Simulation summary

As2 S1 Se2 (space group Cm), 2D sheet, 1 monolayer | HSE06@PBE (remark: doubtful) | ionization potential (IP): 5.56 eV
C1 Mo1 N2 Nb3 (space group I4mm), (100) slab, film 4.4 angstroms in thickness | PBEsol | work function: 3.62 eV
Al5 As6 Ga1 (space group C2/m) | PET-OMat-S (machine-learned potential) | mean atomic volume: 19.0 A^3/atom
Co2 Ni1 Si6 (space group I4/mmm), (101) slab, film 14.8 angstroms in thickness | PET-OMat-S (machine-learned potential) | surface energy σ: 1.57 J/m^2
Ge-I, arsenic at a substitutional site, with 12.5% arsenic | rev-vdW-DF2 | N(E) within ~0.4 eV of E_F: 0.294 states/eV per atom
Bi3 Sb1 Te6 (space group Cm), 2D sheet, 1 monolayer | HSE06@PBE | computed direct band gap: 1.564 eV
ordered Ge1.5Si1.5N4 (space group R-3m), neutral nitrogen vacancy (next to 2 Ge and 2 Si), 28-atom supercell, referenced to the pure elements | PBEsol | defect formation energy: 3.29 eV
Ni, (111) film, about 12 Å thick, with Cu for the outermost Ni | PBE | net spin moment: 0.35 μB per atom
Ca1 Cu4 Ge4 La1 (space group C2/m) | optB88-vdW (remark: doubtful: it includes the strain energy of another functional's geometry) | formation energy per atom: -0.43 eV atom⁻¹
C2 K2 Pd1 (space group P-3m1), neutral native potassium interstitial, 30-atom supercell | PBE | computed largest eigenvalue gap in the neighborhood of the Fermi level: 1.336 eV | computed HOMO-LUMO gap: 0.000 eV [experimental value: C2 K2 Pd1 (P-3m1): optical gap 2.55 eV (at the absorption edge's inflection point, at an unstated temperature, by diffuse reflectance, on a powder)]
SrHfTe6 (space group Amm2), sheet, 1 layer | PBE+D3(BJ) (remark: doubtful) | cleaving energy: 0.55 J/m^2
ordered TlGaSe1.5Te0.5 (space group P3m1) | HSE06 | computed HOMO-LUMO gap: 0.134 eV